Q: What does DFT-r2SCAN give for AgSbS2 (P2/c, No. 13)?
A: The calculated min. direct gap (incl. SOC) is 0.90 eV.
Measurements on AgSbS2 (miargyrite, monoclinic, Cc) find a band gap of 1.72 eV (powder, diffuse reflectance spectroscopy).

Q: What does DFT-r2SCAN give for CsS2IO8 (C2/m, No. 12)?
A: The calculated min. direct gap (incl. SOC) is 3.26 eV.

Task: estimate the r²SCAN+rVV10 result for AgTe (Pnma).
Answer: calculated min. direct gap (incl. SOC) 0.49 eV
Experimentally, it has a band gap of 0.73 eV (orthorhombic).

Task: estimate the DFT-r2SCAN result for NaSb(PO4)2 (C2/m, No. 12).
Answer: calculated min. direct gap (incl. SOC) 3.64 eV

Task: estimate the r²SCAN+rVV10 result for La2GeTe (R3m, No. 160).
Answer: calculated min. direct gap (incl. SOC) 0.14 eV

Q: What does r²SCAN+rVV10 give for BaPtS6 (P-1, No. 2)?
A: The calculated min. direct gap (incl. SOC) is 1.67 eV.

Q: What does DFT-r2SCAN give for CsRb3Au4 (R-3m, No. 166)?
A: The calculated min. direct gap (incl. SOC) is 1.42 eV.

Task: estimate the r²SCAN+rVV10 result for BaCa2SbAs (P4mm, No. 99).
Answer: calculated min. direct gap (incl. SOC) 1.93 eV

Task: estimate the DFT-r2SCAN result for Sc2W3O12 (Pbcn).
Answer: calculated min. direct gap (incl. SOC) 4.69 eV

Task: estimate the r²SCAN+rVV10 result for C3H9F5OSiTe (P2_1/c, No. 14).
Answer: calculated min. direct gap (incl. SOC) 3.26 eV

Task: estimate the DFT-r2SCAN result for Na2SrTa2O7 (I4/mmm).
Answer: calculated min. direct gap (incl. SOC) 2.98 eV

Task: estimate the DFT-r2SCAN result for K2PaTaO6 (P4mm, No. 99).
Answer: calculated min. direct gap (incl. SOC) 3.41 eV

Task: estimate the r²SCAN+rVV10 result for C10H12O2S4W (P-1, No. 2).
Answer: calculated min. direct gap (incl. SOC) 1.40 eV

Task: estimate the r²SCAN+rVV10 result for Rb2TeS4 (C2/m, No. 12).
Answer: calculated min. direct gap (incl. SOC) 1.87 eV

Q: What does DFT-r2SCAN give for Cs2NaIrH6 (P-3m1)?
A: The calculated min. direct gap (incl. SOC) is 2.70 eV.

Q: What does r²SCAN+rVV10 give for Al2Se2ICl (Cm, No. 8)?
A: The calculated min. direct gap (incl. SOC) is 2.28 eV.

Task: estimate the r²SCAN+rVV10 result for CsCdInI4 (P2_1/m, No. 11).
Answer: calculated min. direct gap (incl. SOC) 2.66 eV

Q: What does r²SCAN+rVV10 give for C7H8BiBr3Te (P2_1/c, No. 14)?
A: The calculated min. direct gap (incl. SOC) is 2.26 eV.

Task: estimate the DFT-r2SCAN result for BaWO4 (I4_1/amd, No. 141).
Answer: calculated min. direct gap (incl. SOC) 5.04 eV

Q: What does DFT-r2SCAN give for NaBiWTeO8 (I-4)?
A: The calculated min. direct gap (incl. SOC) is 3.22 eV.

Q: What does DFT-r2SCAN give for RbTlW2O8 (P-3m1, No. 164)?
A: The calculated min. direct gap (incl. SOC) is 3.76 eV.

Q: What does r²SCAN+rVV10 give for K3Ag3Sb2 (R-3m, No. 166)?
A: The calculated min. direct gap (incl. SOC) is 1.23 eV.

Task: estimate the DFT-r2SCAN result for LaCuSnS3 (Pnma, No. 62).
Answer: calculated min. direct gap (incl. SOC) 1.14 eV

Task: estimate the DFT-r2SCAN result for Na2BiInS4 (P2/m, No. 10).
Answer: calculated min. direct gap (incl. SOC) 1.95 eV

Task: estimate the r²SCAN+rVV10 result for BaSb2S4 (P2_1/c, No. 14).
Answer: calculated min. direct gap (incl. SOC) 1.85 eV

Task: estimate the r²SCAN+rVV10 result for SrGa2I4 (C2/m, No. 12).
Answer: calculated min. direct gap (incl. SOC) 2.55 eV

Q: What does DFT-r2SCAN give for Ca2AgBiS4 (Fmm2)?
A: The calculated min. direct gap (incl. SOC) is 0.28 eV.

Q: What does DFT-r2SCAN give for Li3BiO4 (P4_2/mnm, No. 136)?
A: The calculated min. direct gap (incl. SOC) is 2.05 eV.

Q: What does r²SCAN+rVV10 give for CsHgAsS3 (P21/c)?
A: The calculated min. direct gap (incl. SOC) is 2.27 eV.

Task: estimate the r²SCAN+rVV10 result for ZnInAlTe2Se2 (C2, No. 5).
Answer: calculated min. direct gap (incl. SOC) 1.37 eV

Q: What does r²SCAN+rVV10 give for Na2InAsTe4 (P2/m)?
A: The calculated min. direct gap (incl. SOC) is 0.48 eV.

Task: estimate the DFT-r2SCAN result for CuIrSiS4 (Imma).
Answer: calculated min. direct gap (incl. SOC) 1.42 eV